Fe2MoS8W (Imm2) | LDA | atomic volume: 15.9 Å^3/atom
BaMnO6Os (P312), -4.5% biaxial strain in the (0001) plane | SevenNet-0 (machine-learned potential) | atomic volume: 14.6 Å^3/atom
CO2 (P42/mnm), at 2 GPa | rev-vdW-DF2 | atomic volume: 12.6 Å^3/atom; vs measured: CO2 (Pa-3) at ambient pressure: volume 14.82 Å³/atom (150 K, diffraction)
PtTe (P42/m) | PBEsol | atomic volume: 23.6 Å^3/atom; vs measured: PtTe (P63/mmc): volume 19.93 Å³/atom (diffraction)